Simulation summary

Calculations on CoRuNi2 (space group Pm) with PET-OMat-S (machine-learned potential) yield an arithmetic mean of the Voigt and Reuss shear moduli of 103.4 GPa, a VRH Young's modulus of 263.6 GPa, a frequency of the highest optical mode at Γ in the computed cell of 268.1 cm^-1, a relative energy vs. Pmm2 ordering of 3.736 meV/atom, a Poisson's ratio (Hill) of 0.275 and a longitudinal wave velocity of the polycrystalline aggregate of 5.791 km s⁻¹.
Calculations on Sn₃Cu₁₂Sb (space group Fmm2) with GGA-PBEsol yield a D_calc of 9.235 g/cm^3, an avg. NN distance rNN of 2.597 Å, a unit-cell edge length a of 8.505 Å, a b-axis length of 10.92 Å, a c-axis length of 9.608 Å and an average Cu-site bond length (12 nearest neighbors) of 2.697 Å.
Calculations on Ag₃Ba₂YO₆ (space group P4/mmm) with GGA-PBEsol (remark: doubtful) yield a mean density of states in a window of roughly ±0.4 eV centred on EF of 0.113 states/eV per atom.
Calculations on TaSiC₂ (space group P-4m2) (keeping the TiSiC₂ lattice) with vdW-DF2 (remark: without LO-TO splitting) yield a highest optical phonon frequency at Γ of 710 cm^-1.
Calculations on BiAgS (space group P1) with GGA-PBEsol (remark: without LO-TO splitting) yield a highest optical phonon frequency at Γ of 261 cm^-1.
With BLYP, we obtain for Mg2Zn3O5 (space group Imm2) (-3% biaxial strain in the (001) plane) an electron band mass of 0.27 m_e.
Measurements on SnSrO3 (Pnma) at ambient pressure find a volume of 13.13 Å³/atom (diffraction). With GGA-PBEsol, we obtain for SnSrO₃ (space group Imma) (at a pressure of 2.5 GPa) a volume of 13.1 Å³ per atom.
With SevenNet-0 (machine-learned potential), we obtain for CoMn₅ (space group Amm2) (remark: without LO-TO splitting) a highest optical phonon frequency at Γ of 260 cm^-1.
Calculations on PtMg₂O₄ (space group Cmmm) with MACE-MPA-0 (machine-learned potential) yield a bulk modulus B0 of 109 GPa.
With OFR2, we obtain for Sc₄GeSe₃ (space group P2/c) a mean density of states in a window of roughly ±0.4 eV centred on EF of 0.446 states/eV per atom.
With r²SCAN, we obtain for RhBaO₆I (space group P312) an elastic stiffness constant C44 of 36.64 GPa, a Poisson's ratio (Hill) of 0.327, a longitudinal wave velocity of the polycrystalline aggregate of 5.249 km s⁻¹, a vt (polycrystal) of 2.660 km s⁻¹ and a Debye temperature from elastic wave velocities of 357.8 K.
Calculations on NiPdCo₂Fe₄ (space group P4mm) (under uniaxial strain of -1% in the [110] direction) with GGA-PBEsol yield a net magnetic moment μ of 1.91 μB per atom.
Experimentally, unstrained PbTi3O7 (monoclinic, P21/m) has a density of 5790 kg/m³, or 5.79 g/cm³. With r²SCAN, we obtain for PbTi3O7 (space group P21/m) (-2% uniaxial strain along [100]) a unit-cell edge length a of 6.479 Å, a b-axis length of 3.836 Å, a c-axis length of 10.81 Å, a D_calc of 5.774 g/cm^3, an avg. NN distance rNN of 1.913 Å and a distance from oxygen to the closest atom in its first coordination shell of 1.761 Å.
Calculations on SnIn₂Cl₄ (space group C2/m) with GGA-PBEsol yield a minimum optical phonon frequency ω_min at the Γ point (imaginary modes negative) of 32.96 cm^-1.
With OFR2, we obtain for Cd₄Fe₅Mn (space group P4/mmm) a net magnetic moment μ of 1.28 μB per atom.
With rVV10, we obtain for SbS (space group P6₃mc) a total energy with respect to the P-3m1 structure of 404.7 meV/atom.
Calculations on Sn3CdS4 (space group Pm-3m) (on the lattice of Sn3ZnS4) with GGA-PBEsol yield a bulk modulus B0 of 75 GPa.
Calculations on UKCsBr₆ (space group F-43m) (+1.5% (111) biaxial strain) with HSE03 yield a net magnetic moment μ of 0.22 μB per atom.
Calculations on CSe2 (space group P42/mnm) with DD-RSH-CAM yield a calculated Eg^dir of 4.140 eV.
With M08-SO, we obtain for TiSnO₃ (space group R-3c) a strong-absorption onset (α = 10 μm⁻¹) of 6.003 eV, a reflectance R at λ = 589 nm of 16.53 %, a n(589 nm) of 2.370, an imaginary part of the refractive index at 589 nm of 0.000, a n(193 nm) of 3.588 and an imaginary part of the refractive index at 193 nm of 0.667.
With SevenNet-0 (machine-learned potential), we obtain for In₂AgF₇ (space group R-3m) (remark: without LO-TO splitting) a highest optical phonon frequency at Γ of 537 cm^-1.
Calculations on In₃Pd₄Co (space group P2/m) (-0.8% (001) biaxial strain) with GGA-PBEsol yield a mean density of states in a window of roughly ±0.4 eV centred on EF of 0.638 states/eV per atom, a largest local spin magnetic moment μ_spin of 1.257 μB, a strain energy Es of 0.924 meV/atom and an average in-plane stress (tensile positive) of -1.196 GPa.
Calculations on SnNiPt₂ (space group P4/mmm) with SevenNet-l3i5 (machine-learned potential) yield an elastic stiffness constant C44 of 52.46 GPa, a Poisson's ratio (Hill) of 0.372, a longitudinal wave velocity of the polycrystalline aggregate of 4.063 km s⁻¹, a vt (polycrystal) of 1.834 km s⁻¹ and a Debye temperature from elastic wave velocities of 246.1 K.
Calculations on ordered LaP₀.₈Sb₀.₂ (space group C2/m) with GGA-PBEsol yield a calculated Eg of 0.00 eV.
Calculations on Zn₅Hg₂S₅Se₂ (space group R3m) (+0.8% (0001) biaxial strain) with HSE06 yield an out-of-plane strain ε⊥ for the (0001) orientation of -0.532 %.
Calculations on C₁₀H₁₀Cl₄N₂Pt (space group C2/m) with HISS yield an electron band mass of 2.30 m_e.
Calculations on C₆H₁₂O₆Re₂S₂ (space group P-1) with TASK (remark: doubtful) yield an electron band mass of 5.99 m_e.
With BEEF-vdW, we obtain for Ti3Co2NiSi3 (space group P3m1) a volume of 14.6 Å³ per atom.
Calculations on ordered Cd₀.₈Zn₀.₂S (space group I-4m2) with r²SCAN yield an electron band mass of 0.16 m_e.
Calculations on SrAl2PbO6 (space group R32) with GGA-PBEsol yield a volume of 10.7 Å³ per atom.
Calculations on Ir₃Mn₂Cr (space group Amm2) with vdW-DF2 yield a mean density of states in a window of roughly ±0.2 eV centred on EF of 0.900 states/eV per atom.
With r²SCAN+D3(BJ)-ATM, we obtain for C₄H₅N₃O₂ (space group P1) (at a pressure of 8 GPa) (remark: doubtful) an electron band mass of 1.98 m_e.